crystal; symmetry; case; experiment; theory; remark; result
rock-salt tin monosulfide; -; -; volume 24.39 Å³/atom (diffraction); SevenNet-l3i5 (machine-learned potential); -; mean atomic volume 25 Å³ per atom
SrPbTi2S6; P4/mmm; at 1 GPa; -; LDA; -; DOS within ~0.2 eV of E_F 0.301 states/eV per atom
Au3Cu3Sn5Bi; P3m1; (0001) plane strained biaxially by +0.8%; -; PET-OMAD-S (machine-learned potential); -; "elastic strain energy 1.107 meV per atom; half-trace of the in-plane stress tensor (compression negative) 1.063 GPa"
Ba4PbSn5O15; P4/mmm; -; -; GGA-PBE; -; mean atomic volume 15 Å³ per atom
Sc2InN3; C2/m; C2/m configuration, 44% heteroatomic pairs; -; LAK; doubtful: it includes the strain energy of another functional's geometry; formation energy -1.4 eV per atom
RhCo4Ni; Cm; (001) plane strained biaxially by +1%; -; GGA-PBE; -; "DOS within ~0.2 eV of E_F 1.023 states/eV per atom; spin polarization ratio near the Fermi energy -56.41 %; largest single-site spin moment (m_max) 1.761 Bohr magnetons; elastic strain energy 2.222 meV per atom; half-trace of the in-plane stress tensor (compression negative) 3.161 GPa"
ordered Ge0.5Sn0.5Si2N4; P1; [100] axis strained uniaxially by +2.4%; -; GFN1-xTB (tight binding); -; mean atomic volume 11 Å³ per atom
Ta3TiSi8; C222; -; -; GGA-PBEsol; -; DOS within ~0.4 eV of E_F 0.314 states/eV per atom
PbGe2SnTe5; P3m1; (0001) plane strained biaxially by -1%; -; rev-vdW-DF2; doubtful; DOS within ~0.2 eV of E_F 0.501 states/eV per atom
Ti4CrAlN2; P-6m2; [0001] axis strained uniaxially by -0.5%; -; r²SCAN; -; computed E_gap 0.0 eV
MgGe3Zn2O6; P3m1; cell parameters taken from MgSn3Zn2O6; -; r²SCAN+rVV10; -; computed E_gap 1.0 eV
SnSi6C7; R3m; [0001]–[1-100] shear strain: +2.25%; -; GGA-PBE; -; "mean distance to the closest neighbouring atom 1.905 Å; minimum distance from Si to its nearest neighbors 1.849 Å; distance from silicon to the furthest atom in its first coordination sphere 1.941 Å"